Calculated properties

When an atomically thin sheet of vanadium disulfide (VS2) (in the unit cell of TaS2) is calculated with PBEsol, the calculated band gap E_g is 0.0 eV.

When Pt2 S6 Ti1 in R-3, No. 148 is calculated with r2SCAN+D3(BJ) (remark: doubtful), the hole eff. mass (directional harmonic avg.) is 1.246 m_e.

When Fe1 Pb1 Sn1 in Ima2, No. 46 (FM ordering) is calculated with r2SCAN, the formation energy per atom is 0.2 eV/atom.

When S4 Se2 Ti2 W1 in Cm, No. 8 is calculated with r2SCAN+D3(BJ), the crystal density is 5.392 g/cm3, the average nearest-neighbor distance is 2.429 Å, the a-axis length is 17.55 Å, the b is 3.356 Å, the cell length c is 5.917 Å and the β (conventional cell) is 90.09 °.

When Bi1 Ca2 O6 Os1 in R-3, No. 148 is calculated with SevenNet-0 (machine-learned potential), the volume is 14 Å³ per atom.

We ran HSE06+D3(BJ) on C18H12N2O2 in C2, No. 5 and found that its calculated E_g (direct) is 3.787 eV.

We ran SevenNet-l3i5 (machine-learned potential) on TaIrCu4 in F-43m and found that its elastic tensor component C11 is 279.1 GPa, its elastic tensor component C12 is 155.8 GPa and its elastic tensor component C44 is -56.24 GPa.

When As4 Ga7 Sb3 in R3m, No. 160 is calculated with TASK (remark: doubtful: the gap is so narrow that the bands may be crossed or inverted), the calculated band gap E_g is 0.1 eV.

We ran HSE06 on delafossite LaCuO2 in R-3m (+1.6% biaxial strain in the (10-10) plane) and found that its calculated band gap E_g is 3.9 eV.

When Mn1 Pt3 in P63/mmc, No. 194 is calculated with PET-OMat-S (machine-learned potential), the bulk modulus is 197 GPa.

When Co1 Zn1 in Pmmn, No. 59 is calculated with HSE06 (remark: doubtful: it relaxed to a cell whose proportions differ from the given one's by over 8%), the calculated band gap E_g is 0.0 eV.

In the lab, SnSe (Fm-3m) shows a volume of 27.27 Å³/atom (diffraction). We ran r2SCAN+rVV10 on orthorhombic tin selenide in Pnma, No. 62 and found that its volume is 27 Å³ per atom.

When xenon difluoride (XeF2) in I4/mmm, No. 139 (+0.75% axial strain in the [001] direction) is calculated with HSE06+D3, the calculated band gap E_g is 4.8 eV.

We ran GFN1-xTB (tight binding) on B4 N5 Sb1 in I-4, No. 82 and found that its calculated band gap E_g is 3.4 eV.

We ran r2SCAN+D4 on At1 Br2 Cl1 in Cmc21, No. 36 and found that its formation energy per atom is -0.5 eV/atom.

Experiment gives unstrained Ba1 O3 Sb1 (breathing-distorted cubic perovskite, Fm-3m) a smallest direct gap of 2.54 eV (powder, 300 K, diffuse reflectance spectroscopy). When Ba1 O3 Sb1 in C2/m, No. 12 (in the unit cell of BaBiO3) is calculated with HSE06, the calculated E_g (direct) is 2.683 eV.